[PET-OMat-S (machine-learned potential)] ZrTiGe2 [Amm2], +0.75% uniaxial strain along [100]: mean atomic volume = 18 A^3/atom
[AM05] trigonal Se [P3221, #154]: mean atomic volume = 26 A^3/atom [experimental value: volume 27.10 Å³/atom (diffraction)]
[PBEsol] B2 RuTi [Pm-3m, #221]: elastic stiffness coefficient c44 = 91.23 GPa, isotropic Poisson ratio (VRH) = 0.292, polycrystalline longitudinal elastic wave velocity vl = 6.623 km/s, transverse acoustic velocity vT in polycrystalline form = 3.587 km/s, Debye temperature from elastic wave velocities = 493.2 K
[MACE-MPA-0+D3(BJ) (machine-learned potential)] Ga3AlO6 [Cm]: formation energy per atom = -2.4 eV atom⁻¹
[PBEsol] Pb2HfTiO6 [R3m]: me* = 1.19 m₀
[PBEsol] La4Y2O9 [C2/m, #12], -2.25% biaxial strain parallel to (100): me* = 1.18 m₀
[PBEsol] NaLi2CuZrSe4 [P-42m, #111] (remark: doubtful): hole eff. mass (directional harmonic avg.) = 1.290 m₀
[LDA] MgSnGe2Sb4 [Cm]: electronic DOS in a window of about ±0.2 eV centered on the Fermi energy = 0.432 states/eV per atom
[LDA] MoS2, freestanding sheet, uniaxial strain εyy = +0.8%, y in-plane and ⊥ shortest lattice vector (remark: without LO-TO splitting): top zone-centre optical mode = 477 cm^-1
[PET-OMat-S (machine-learned potential)] YAg3B [Pm-3m], on the lattice of YRh3B: polycrystalline longitudinal elastic wave velocity vl = 5.822 km/s, transverse acoustic velocity vT in polycrystalline form = 2.580 km/s, Debye temperature from elastic wave velocities = 353.1 K
[GW (G₀W₀@PBE)] YScInN3 [P3m1, #156]: calculated direct gap Eg,dir = 2.948 eV
[rev-vdW-DF2] C-type Lu2Si2O7: hole eff. mass (directional harmonic avg.) = 2.765 m₀
[PBE] LiMg [P-6m2, #187], -1.5% biaxial strain parallel to (10-10): electronic DOS in a window of about ±0.2 eV centered on the Fermi energy = 0.477 states/eV per atom, avg. Fermi velocity vF = 8.170 10⁵ m/s, strain energy per atom = 1.661 meV/atom, mean in-plane stress (negative in compression) = -0.706 GPa
[PBE] Mn2PCl [P3m1, #156], FM: electronic DOS in a window of about ±0.2 eV centered on the Fermi energy = 0.736 states/eV per atom, avg. Fermi velocity vF = 1.711 10⁵ m/s, spin polarization near the Fermi level = -51.53 %, maximum local spin moment = 3.556 Bohr magnetons
[PBE] ordered Hf0.75Ti0.25Se2, freestanding sheet, uniaxial strain εyy = +1%, y in-plane and ⊥ shortest lattice vector (remark: doubtful: the gap is so narrow that the bands may be inverted): me* = 0.44 m₀
[PBE+U] La2PbHfO6 [R-3, #148]: me* = 2.15 m₀
[PBE] Ti2HfMoC4 [P2/m]: electronic DOS in a window of about ±0.2 eV centered on the Fermi energy = 0.385 states/eV per atom
[revPBE] BiFe2AlO6 [R3]: calculated direct gap Eg,dir = 0.837 eV
[Stillinger-Weber (force field)] Cd3HgZn2Se6 [Cm, #8]: bulk modulus B = 58 GPa
[rev-vdW-DF2] PtTe2 [P-3m1, #164], -1% biaxial strain parallel to (10-10): mean atomic volume = 26 A^3/atom [experimental value: unstrained PtTe2 (P-3m1): volume 24.43 Å³/atom (diffraction)]
[PBE] ordered Hg0.5Cd0.5CO3 [R-3, #148], +4.5% biaxial strain parallel to (0001): me* = 0.52 m₀
[PBEsol] W9Zr [P-6m2, #187]: mean atomic volume = 16 A^3/atom
[LDA] ordered Al0.5In0.5CuO2 [C2/m, #12]: calculated direct gap Eg,dir = 1.141 eV
[PET-OMat-S (machine-learned potential)] Ag2Co7Sn3 [P3m1, #156]: formation energy per atom = 0.2 eV atom⁻¹